Calculated properties

Compound & Space group & Case & Theory & Remark & Result & experimental value \\
\hline
Au & R-3m & - & GAM & - & basal-plane ρλ 8.702 10⁻¹⁶ Ω m²; bulk resistivity × MFP, c direction 9.498 10⁻¹⁶ Ω m² & - \\
ZrScRh10 & C2/m & - & MACE-MPA-0 (machine-learned potential) & - & v$_t$ (polycrystal) 3.143 km s⁻¹; Debye temperature (elastic) 423.5 K & - \\
Al$_2$B$_2$GaSb$_5$ & R3m, #160 & - & AM05 & - & volume 24.5 Å³ per atom & - \\
FOTb & P4/nmm, #129 & - & GGA-PBEsol & - & mass density 9.194 g/cm³; avg. NN distance r$_{NN}$ 2.286 angstrom; lattice constant a 3.392 angstrom; c 6.088 angstrom; average of the 9 shortest interatomic distances from the Tb site 2.393 angstrom & FOTb (phase not stated): density = 7.89 g/cm³ \\
LuBrI2 & P21/m & +1.5% biaxial strain in the (010) plane & r2SCAN0 & - & theoretical band gap 4.42 eV & - \\
lead(II) metasilicate & Pm$\bar{3}$m, #221 & -4.5% biaxial strain in the (001) plane, other dimensions held & GGA-PBEsol & - & lowest Γ-point phonon frequency excluding acoustic modes (imaginary reported as negative) 172.3 cm-1; mean high-frequency relative permittivity 6.074; directionally averaged long-wavelength refractive index 2.465 & unstrained PbSiO3 (monoclinic): refractive index = 1.961 (at 589 nm, single value) \\
AlGaLi$_2$O$_4$ & I$\bar{4}$, #82 & - & GGA-PBEsol & doubtful & directionally averaged hole effective mass (harmonic mean) 3.283 m_0 & - \\
Au$_3$Te$_4$V & P$\bar{4}$3m, #215 & - & r²SCAN & - & theoretical direct gap E$_g$,dir 0.848 eV & - \\
Ba$_2$Ga & I4/mcm, #140 & - & LDA & - & volume 39.3 Å³ per atom & - \\
stannite-type CuInMn$_2$Se$_4$ & - & - & GGA-PBEsol & - & volume 23.5 Å³ per atom & - \\
BiCsKS$_4$Sc & P2/m, #10 & - & r²SCAN & without LO-TO splitting & highest phonon wavenumber at q = 0 (without LO–TO splitting) 280 cm-1 & - \\
thortveitite-type scandium pyrosilicate & - & +1% uniaxial strain along [001] & HSE & - & theoretical direct gap E$_g$,dir 6.561 eV & - \\
Co$_3$Fe$_2$Ga$_6$Ru & C2/m, #12 & - & GGA-PBEsol & - & volume 11.8 Å³ per atom & - \\
Ag5Sn & P-62m & +1% biaxial strain in the (0001) plane & GGA-PBEsol & - & mean density of states in a window of roughly ±0.2 eV centred on E$_F$ 0.314 states/eV per atom; average in-plane normal stress (+ tensile, − compressive) 1.748 GPa & - \\
CGe$_3$PbSi$_3$ & R3m, #160 & - & r²SCAN & - & mass density 5.247 g/cm³; avg. NN distance r$_{NN}$ 2.255 angstrom; lattice constant a 3.879 angstrom; c 37.98 angstrom; average of the 3 shortest interatomic distances from the Pb site 2.373 angstrom & - \\
AlGeLa & P6$_3$/mmc, #194 & - & optPBE-vdW & - & volume 24.0 Å³ per atom & AlGeLa (I41md): volume = 23.23 Å³/atom (diffraction) \\
Bi$_{4}$Te$_{4}$SeS & P2/m & - & r2SCAN+D4 & - & electron effective mass m* 0.11 m_0 & - \\
Cs2Na2SeTe & P4mm & - & SCAN & - & volume 36.8 Å³ per atom & - \\
SiTaV & Imma, #74 & - & r²SCAN & - & mass density 10.10 g/cm³; avg. NN distance r$_{NN}$ 2.600 angstrom; lattice constant a 4.886 angstrom; length of lattice vector b 5.013 angstrom; c 6.983 angstrom; average of the 6 shortest interatomic distances from the Si site 2.483 angstrom & - \\
wurtzite boron monophosphide & - & -1.2% uniaxial strain along [0001] & GW (G0W0 from r2SCAN) & - & theoretical direct gap E$_g$,dir 3.668 eV & BP (F-43m): smallest direct gap = 4.25 eV (film, photo- and electroreflectance) \\
Mg$_2$Mn$_2$Ti & I4/mmm, #139 & - & r²SCAN & doubtful & mean density of states in a window of roughly ±0.2 eV centred on E$_F$ 0.594 states/eV per atom; spin polarization near E$_F$ -23.41 %; largest on-site spin moment 3.681 μB & - \\
AgCsKSb & Ama2, #40 & - & LAK & - & formation energy referenced to the Cmcm phases of K$_2$AgSb and Cs$_2$AgSb 24.37 meV per atom & - \\
ZnSiAs2 & R3m & -1% biaxial strain in the (11-20) plane & SCAN & - & mean density of states in a window of roughly ±0.2 eV centred on E$_F$ 0.107 states/eV per atom & - \\
Nb3Se2 & I4/mmm & - & vdW-DF-cx & - & mean density of states in a window of roughly ±0.2 eV centred on E$_F$ 0.435 states/eV per atom & - \\
Zr3Ru6SnGe2 & Immm & - & r²SCAN & - & mass density 10.08 g/cm³; avg. NN distance r$_{NN}$ 2.699 angstrom; lattice constant a 4.462 angstrom; length of lattice vector b 6.315 angstrom; c 13.38 angstrom; mean bond length at the Sn site for 8-fold coordination 2.766 angstrom & - \\
As$_4$GaIn$_4$Sb & R3m, #160 & - & HSE & - & volume 28.7 Å³ per atom & - \\
B2 LuZn & Pm$\bar{3}$m, #221 & - & GGA-PBEsol & - & volume 20.3 Å³ per atom & volume = 21.27 Å³/atom (diffraction) \\
NaCl & Cmcm & on the lattice of InCl & rev-vdW-DF2 & - & theoretical band gap 3.75 eV & unstrained NaCl (phase not stated): band gap = 9.0 eV (84 K) \\
As$_2$Ga$_2$In$_3$P$_3$ & Imm2, #44 & - & r²SCAN & - & lowest Γ-point phonon frequency excluding acoustic modes (imaginary reported as negative) 51.61 cm-1 & - \\
Pd5In & R32 & - & r2SCAN+SOC & - & mean density of states in a window of roughly ±0.2 eV centred on E$_F$ 0.736 states/eV per atom & - \\
Mg$_2$PbSnTe$_4$ & Pmm2, #25 & - & SCAN+rVV10 & doubtful: it includes the strain energy of another functional's geometry & formation energy -0.57 eV/atom & - \\
NaO$_2$Tb & I4$_1$/amd, #141 & -1% biaxial strain in the (001) plane & PET-OMat-S (machine-learned potential) & without LO-TO splitting & highest phonon wavenumber at q = 0 (without LO–TO splitting) 403 cm-1 & - \\